DFT results

| Formula | Symmetry | System | Method | Remark | Result | measured |
|---|---|---|---|---|---|---|
| Mo2ZrC2 | Immm | - | GGA-PBEsol | - | D(E) averaged from about 0.2 eV below to about 0.2 eV above EF 0.599 states/eV per atom; direction-averaged Drude plasma frequency 4.789 eV; product of resistivity and electron mean free path, averaged over directions 10.06 10⁻¹⁶ Ω m² | - |
| AlLuLa2S6 | R3 | - | MACE-MPA-0 (machine-learned potential) | - | formation energy per atom -1.8 eV/atom | - |
| Ga2Al3As5 | I-4m2 | - | r2SCAN meta-GGA | - | εs 11 | - |
| ZnCdCaS3 | Cm | - | GGA-PBEsol | - | isotropic aggregate VS 1.776 km s⁻¹; Debye temperature from elastic constants 206.8 K | - |
| MoW4Nb | C2/m | P = 6 GPa | r2SCAN meta-GGA | - | D(E) averaged from about 0.2 eV below to about 0.2 eV above EF 0.372 states/eV per atom | - |
| L12 MgPt3 | - | - | HSE06 hybrid DFT | doubtful | D(E) averaged from about 0.2 eV below to about 0.2 eV above EF 0.746 states/eV per atom; avg. Fermi velocity vF 4.925 10⁵ m/s | - |
| Au9Pd2Li | P-3m1 | - | r2SCAN meta-GGA | - | D(E) averaged from about 0.4 eV below to about 0.4 eV above EF 0.307 states/eV per atom | - |
| AuMgSr2 | Amm2 | - | PET-OMat-S (machine-learned potential) | - | bulk modulus K 23 GPa | - |
| Zn2HgCdTe4 | P3m1 | - | evGW0@PBEsol | - | calculated band gap 1.0 eV | - |
| Al3CoPt2 | P4/mmm | -0.75% uniaxial deformation along [110] | GGA-PBEsol | - | D(E) averaged from about 0.2 eV below to about 0.2 eV above EF 0.488 states/eV per atom; elastic strain energy 0.253 meV/atom; stress along the uniaxial loading direction (positive for tension) -1.274 GPa | - |
| FeGe2 (iron digermanide) | I4/mcm | - | GGA-PBEsol | - | average volume per atom 14 Å^3/atom | - |
| Ca3SrTe2S2 | Cmmm | - | DD-RSH-CAM | - | calculated band gap 3.3 eV | - |
| LiAlS2 | I-42d | - | GGA-PBEsol | - | bulk modulus K 48 GPa | - |
| ZnCdMg2O4 | Pmmm | - | r2SCAN meta-GGA | - | D_calc 5.732 g/cm^3; mean NN distance 2.132 Å; lattice parameter a 3.071 Å; lattice parameter b 4.414 Å; cell parameter along the c axis 6.207 Å; mean bond length between the Cd site and its 4 nearest neighbours 2.248 Å | - |
| Sc3AgAs2Se2 | P-4m2 | at the lattice parameters of AgAl3As2Se2 | r2SCAN meta-GGA | - | lowest Γ-point phonon frequency excluding acoustic modes (imaginary reported as negative) -55.34 cm⁻¹ | - |
| Al4CoNiIr2 | Cmmm | - | GGA-PBEsol | - | room-temperature resistivity 13 μΩ·cm | - |
| Ga5IrTa3 | P-62m | - | PET-OMat-S (machine-learned potential) | - | bulk modulus K 156 GPa | - |
| Ag2BaF8 | I422 | - | r2SCAN meta-GGA | doubtful | hole eff. mass (directional harmonic avg.) 3.212 m0 | - |
| Ti3Ta2HfN6 | P-6m2 | - | r2SCAN+SOC | - | calculated band gap 0.0 eV | - |
| Zn2Cd2TeS3 | Cm | - | HSE06 hybrid DFT | - | average volume per atom 25 Å^3/atom | - |
| orthorhombic barium disilicide | Pnma | - | GGA-PBEsol | - | formation energy per atom -0.4 eV/atom | formation enthalpy -36.6 kcal/mol, or -0.529 eV/atom (298 K) |
| InZnAuBa | R3m | - | HSE12s | - | average volume per atom 29 Å^3/atom | - |
| TaMoN | P4/nmm | - | GGA-PBEsol | - | average volume per atom 12 Å^3/atom | volume 12.34 Å³/atom (diffraction) |
| Sb2GeO5 | Cmc2_1 | - | r2SCAN meta-GGA | - | lowest Γ-point phonon frequency excluding acoustic modes (imaginary reported as negative) 43.81 cm⁻¹; one-third of the trace of the high-frequency dielectric tensor 4.561; directionally averaged long-wavelength refractive index 2.136 | - |
| ZnCa3RbPAs2 | Pmm2 | - | mBEEF | - | formation energy per atom -0.8 eV/atom | - |
| InAlTe2 | Cm | - | DFT-LDA | - | D(E) averaged from about 0.4 eV below to about 0.4 eV above EF 0.247 states/eV per atom | - |
| NaCs2SbSe4 | I-42m | - | MACE-MPA-0+D3(BJ) (machine-learned potential) | without LO-TO splitting | highest phonon wavenumber at q = 0 (without LO–TO splitting) 230 cm⁻¹ | - |
| In2YRbI6 | R3 | - | SevenNet-0 (machine-learned potential) | - | isotropic shear modulus μ (Hill approximation) 1.80 GPa; Young's modulus E in the Hill approximation 5.10 GPa; elastic tensor component C11 15.45 GPa; elastic tensor component C12 12.65 GPa; elastic tensor component C13 8.46 GPa; elastic tensor component C33 8.92 GPa | - |
| RhAgSrH6 | F-43m | - | r2SCAN meta-GGA | without LO-TO splitting | highest phonon wavenumber at q = 0 (without LO–TO splitting) 1928 cm⁻¹ | - |
| CaTiO3 (calcium titanium oxide) | R-3 | at the lattice parameters of CaZrO3 | GGA-PBEsol | without LO-TO splitting | highest phonon wavenumber at q = 0 (without LO–TO splitting) 630 cm⁻¹ | - |
| Ag2SrGeS4 | I222 | - | HSE06 hybrid DFT | - | average volume per atom 23 Å^3/atom | - |
| Au8TaSc | P4/m | - | PET-MAD-S 1.6 (machine-learned potential) | - | average volume per atom 18 Å^3/atom | - |